Computed values

We ran HSE06 hybrid DFT on orthorhombic LaIrO3 (lanthanum iridium oxide) (Pnma, orthorhombic) and found that its calculated least direct gap is 2.30 eV.

We ran r2SCAN meta-GGA on Cs5GeSbAs2 (Pnma) and found that its lattice thermal conductivity along a at 300 K by the Boltzmann equation in r2SCAN is 0.16 W/(m K), its lattice thermal conductivity along b at 300 K by the Boltzmann equation in r2SCAN is 0.28 W/(m K), its lattice thermal conductivity along c at 300 K by the Boltzmann equation in r2SCAN is 0.20 W/(m K), its free path beyond which half of the heat is carried at 300 K by the Boltzmann equation in r2SCAN is 3.4 nm, its mean lattice thermal conductivity with one isotope of each element at 300 K by the Boltzmann equation in r2SCAN is 0.22 W/(m K) and its share of the heat-carrying phonons' scattering that is by four-phonon collisions at 300 K by the Boltzmann equation in r2SCAN is 17.4 %.

We ran r2SCAN+rVV10 on KSi3As3 (Cmc21) and found that its volume is 26 Å³/atom.

When the (100) surface of Cs2LiBiO3 (Pnma) is calculated with r2SCAN meta-GGA, the surface energy is 0.1 J/m2.

We ran r2SCAN meta-GGA on trigonal Cs2Se6O12(SeO4) (P3, trigonal) and found that its bulk modulus is 12 GPa.

We ran a fit to the RPA's screening (on r2SCAN's bands) on zinc metagermanate ilmenite and found that its inverse range of the screening is 1.50 Å⁻¹.

When tetragonal Ru2TiSn intermetallic (I4/mmm, tetragonal) is calculated with r2SCAN+rVV10, the lattice thermal conductivity along a at 300 K by the Boltzmann equation in r2SCAN is 18.19 W/(m K), the lattice thermal conductivity along b at 300 K by the Boltzmann equation in r2SCAN is 18.19 W/(m K), the lattice thermal conductivity along c at 300 K by the Boltzmann equation in r2SCAN is 16.61 W/(m K), the free path beyond which half of the heat is carried at 300 K by the Boltzmann equation in r2SCAN is 34.6 nm, the mean lattice thermal conductivity with one isotope of each element at 300 K by the Boltzmann equation in r2SCAN is 20.84 W/(m K) and the share of the heat-carrying phonons' scattering that is by four-phonon collisions at 300 K by the Boltzmann equation in r2SCAN is 3.9 %.

We ran r2SCAN+U on orthorhombic MgVSiO4 (Pnma, orthorhombic) and found that its volume is 11 Å³/atom.

We ran r2SCAN meta-GGA on rhombohedral Ca2Rh3In intermetallic (R-3m, rhombohedral) and found that its shear modulus is 43 GPa and its Young's modulus is 115 GPa.

When tetragonal La4O5Te (I-4m2, tetragonal) is calculated with r2SCAN meta-GGA, the bulk modulus is 84 GPa.

We ran strained cells' stresses (r2SCAN) on CdZnSb3As (P21/c) and found that its longitudinal modulus, as AMSET was given it is 72 GPa.

When trigonal Be12BC5 (P-3m1, trigonal) is calculated with r2SCAN meta-GGA, the bulk modulus is 195 GPa.

When tetragonal Li2LuYFe2H12 (P-4m2, tetragonal) is calculated with r2SCAN meta-GGA, the shear modulus is 56 GPa and the Young's modulus is 137 GPa.

When rhombohedral calcium subnitride (Ca2N) (R-3m, rhombohedral) is calculated with DFT (PBEsol), the phonon-limited resistivity at 300 K along the best direction is 7.61 μΩ cm, the ratio of the highest to the lowest resistivity by direction is 15.94, the phonon-limited resistivity at 77 K by Ziman's formula is 1.01 μΩ cm, the rise of the phonon-limited resistivity with temperature at 300 K is 0.409 % per K, the Drude lifetime of the electrons at 300 K is 61.1 fs and the plasma energy in PBEsol is 2.69 eV. Experiment gives it a plasma energy of 2.78 eV (Drude-Lorentz fit to reflectivity).

We ran r2SCAN meta-GGA on orthorhombic SrGd2O4 (strontium gadolinium oxide) (Pnma, orthorhombic) and found that its density is 7.31 g/cm³, its energy above competing phases is -1 meV/atom and its cohesive energy is 6.54 eV/atom.

We ran r2SCAN+rVV10 on the (100) surface of MgZn7Te8 (F-43m) and found that its surface energy is 0.5 J/m2.

We ran HSE06, with a shift set by hand on NaSiB3 (R-3m) (wavelength: 355, thickness: 2000, diameter: 50, bias: 3, gap: HSE06, bands: semilocal, shift: -0.2) (remark: with an input set by hand) and found that its calculated band gap in the photodiode is 3.20 eV.

We ran the Boltzmann equation for a metal (on r2SCAN's electron-phonon coupling, with PBEsol's spin-orbit correction) on tetragonal YPd2Au intermetallic (P4/mmm, tetragonal) (spin-orbit: if heavy) and found that its phonon-limited resistivity at 300 K is 11.29 μΩ cm, its phonon-limited resistivity at 300 K along the best direction in r2SCAN, with any correction for spin-orbit coupling is 8.27 μΩ cm, its ratio of the highest to the lowest resistivity by direction in r2SCAN, with any correction for spin-orbit coupling is 1.67, its mean free path of electrons at 300 K in r2SCAN, with any correction for spin-orbit coupling is 48.0 nm, its Drude lifetime of the electrons at 300 K in r2SCAN, with any correction for spin-orbit coupling is 44.3 fs and its resistivity at 300 K of a square wire 8 nm wide in r2SCAN, with any correction for spin-orbit coupling is 27.7 μΩ cm.

When hexagonal Zr3Ru2CuIn3 intermetallic (P-62m, hexagonal) is calculated with r2SCAN meta-GGA, the volume is 19 Å³/atom.

We ran r2SCAN meta-GGA on Th3RuAsO5 (P4/nmm) and found that its magnetic moment is 0.0 μB/atom.

When Pd3TeO6 (C2/m) (temperature: 300) is calculated with r2SCAN meta-GGA, the lattice thermal conductivity in its best direction at 300 K by the Boltzmann equation in r2SCAN is 22.28 W/(m K), the mean lattice thermal conductivity with one isotope of each element at 300 K by the Boltzmann equation in r2SCAN is 19.45 W/(m K), the share of the heat-carrying phonons' scattering that is by four-phonon collisions at 300 K by the Boltzmann equation in r2SCAN is 7.3 %, the free path beyond which half of the heat is carried at 300 K by the Boltzmann equation in r2SCAN is 47.2 nm, the lattice thermal conductivity along a at 300 K by the Boltzmann equation in r2SCAN is 17.70 W/(m K) and the lattice thermal conductivity along b at 300 K by the Boltzmann equation in r2SCAN is 22.28 W/(m K).

When orthorhombic V2WO6 (vanadium tungsten oxide) (Pbcn, orthorhombic) is calculated with r2SCAN+U, the density is 6.66 g/cm³ and the energy above competing phases is 20 meV/atom. Experiment gives V2WO6 (trirutile, P42/mnm) a density of 6.64 g/cm³ (powder, X-ray density).

When cubic ScZr3N (scandium zirconium nitride) (Pm-3m, cubic) is calculated with G0W0@r2SCAN, the lifetime of electrons at 2 eV by G0W0 is 3.7 fs, the inelastic mean free path of electrons at 2 eV by G0W0 is 1.2 nm, the inelastic mean free path of electrons at 5 eV by G0W0 is 0.4 nm, the lifetime of holes at 2 eV by G0W0 is 2.6 fs and the inelastic mean free path of holes at 2 eV by G0W0 is 1.0 nm.

When tetragonal ZnWNF5 (P4, tetragonal) is calculated with r2SCANh, the electronic permittivity is 2.61, the lowest optical vibration at Γ is 91 cm⁻¹ and the highest vibration at Γ, with the longitudinal shift is 1138 cm⁻¹.

When cubic bismuth sesquioxide (Bi2O3) (I-43d, cubic) is calculated with DD-RSH-CAM with spin-orbit coupling, the calculated excess of the least direct gap over the band gap by DD-RSH-CAM is 0.00 eV.

We ran HSE06 hybrid DFT on rhombohedral Ca4MgAl10C10 (calcium magnesium aluminum carbide) (R3m, rhombohedral) and found that its calculated least direct gap is 1.76 eV.

When Sn2Se3 (Pnma) (temperature: 300) is calculated with r2SCAN+rVV10, the lattice thermal conductivity in its best direction at 300 K by the Boltzmann equation in r2SCAN is 3.00 W/(m K), the mean lattice thermal conductivity with one isotope of each element at 300 K by the Boltzmann equation in r2SCAN is 1.40 W/(m K), the share of the heat-carrying phonons' scattering that is by four-phonon collisions at 300 K by the Boltzmann equation in r2SCAN is 13.2 %, the free path beyond which half of the heat is carried at 300 K by the Boltzmann equation in r2SCAN is 10.2 nm, the lattice thermal conductivity along a at 300 K by the Boltzmann equation in r2SCAN is 0.66 W/(m K) and the lattice thermal conductivity along b at 300 K by the Boltzmann equation in r2SCAN is 3.00 W/(m K).

We ran HSE06 hybrid DFT on ZnSi2C2 (R-3m) and found that its volume is 12 Å³/atom.

When orthorhombic Cs2SrCdBiAs (Pbam, orthorhombic) is calculated with r2SCAN+rVV10, the formation energy is -0.7 eV/atom.

When Mo3O8F2 (P1) is calculated with r2SCAN meta-GGA, the calculated band gap is 2.5 eV.

We ran r2SCAN+rVV10 on the (201) surface of orthorhombic ZrAu3 intermetallic (Pmmn, orthorhombic) and found that its surface energy is 1.5 J/m2.

When LiZrSe2 (I41/amd) is calculated with r2SCAN meta-GGA, the shear modulus is 43 GPa and the Young's modulus is 108 GPa.